{"compound": "antiperovskite Mg3NAs", "space_group": "Pm-3m", "method": "SevenNet-0 (machine-learned potential)", "average volume per atom [Å³/atom]": 15.3}
{"compound": "Au1 Ga1 Se2", "space_group": "P42/m", "method": "DFT (LDA)", "remark": "doubtful: it relaxed to a cell whose proportions differ from the given one's by over 8%", "average volume per atom [Å³/atom]": 26.8}
{"compound": "Cl6 In1 Tl2 Y1", "space_group": "R3", "method": "hybrid DFT (HSE06)", "lowest zone-center optical phonon frequency (negative if imaginary) [1/cm]": 30.34}
{"compound": "V2 Zn1 Zr3", "space_group": "P4/mmm", "method": "HISS", "remark": "not the ground state; doubtful", "elastic stiffness c11 [GPa]": 25.25, "elastic stiffness c12 [GPa]": 245.7, "elastic stiffness c13 [GPa]": 90.64, "elastic stiffness c33 [GPa]": 159.6, "elastic stiffness c44 [GPa]": -1.20}
{"compound": "CuHg2GaTeS3", "space_group": "P1", "method": "GAM", "ΔH_f [eV per atom]": -0.18}
{"compound": "Ga2 Ir1 Sc1", "space_group": "Cmcm", "system": "external pressure of 4.5 GPa", "method": "DFT (r2SCAN)", "cell length a [Å]": 4.184, "unit-cell parameter b [Å]": 9.563, "lattice parameter c [Å]": 6.466, "ρ [g/cm3]": 9.669, "mean nearest-neighbour distance [Å]": 2.572, "min. Ir–1NN distance [Å]": 2.518}
{"compound": "Si2N2O", "space_group": "Cmc21", "system": "-4.5% biaxial strain in the (010) plane, other dimensions held", "method": "optB88-vdW", "computed minimum direct energy gap [eV]": 6.001}
{"compound": "chalcopyrite AgInS2", "space_group": "I-42d", "method": "CHGNet 0.3.0 (machine-learned potential)", "lowest zone-center optical phonon frequency (negative if imaginary) [1/cm]": 25.57}
{"compound": "Al3 Fe2 Ga1", "space_group": "C2", "system": "(001) biaxial strain, ε = +1%", "method": "MN15", "computed minimum direct energy gap [eV]": 2.651}
{"compound": "As2 Ga2 In5 P5", "space_group": "R3m", "system": "(0001) biaxial strain, ε = -1.5%", "method": "PET-MAD-S 1.6 (machine-learned potential)", "lowest zone-center optical phonon frequency (negative if imaginary) [1/cm]": 30.12}
{"compound": "Al4 Pt1", "space_group": "R-3m", "method": "DFT (PBEsol)", "bulk elastic modulus [GPa]": 108}
{"compound": "CdV2O4", "space_group": "Fd-3m", "experiment": "CdV2O4 (I41/amd): ordered moment = 1.19 μB (powder, for V)", "method": "TASK", "remark": "not the ground state", "largest single-site spin moment (m_max) [μ_B]": 2.003}
{"compound": "Mn1 Pt5", "space_group": "Cmmm", "system": "under biaxial strain of +2% in the (010) plane, other dimensions fixed", "method": "SCAN+rVV10", "magnetization M [μB per atom]": 0.88}
{"compound": "Al4 As2 Ga1 N3", "space_group": "R3m", "method": "hybrid DFT (HSE06)", "electronic density of states near the Fermi level (within about 0.2 eV) [states/eV per atom]": 0.120}
{"compound": "Al1 Cu1 Mg2 Se4", "space_group": "I-42m", "system": "(100) biaxial strain, ε = +3%", "method": "r2SCAN+D4+SOC", "energy difference ΔE with respect to the unstrained lattice [meV/atom]": 7.731, "⟨σ_∥⟩ (tension positive) [GPa]": 1.711}
{"compound": "AgAl4", "space_group": "R-3m", "system": "on the lattice of CoAl4", "method": "DFT (LDA)", "electronic density of states near the Fermi level (within about 0.2 eV) [states/eV per atom]": 0.315}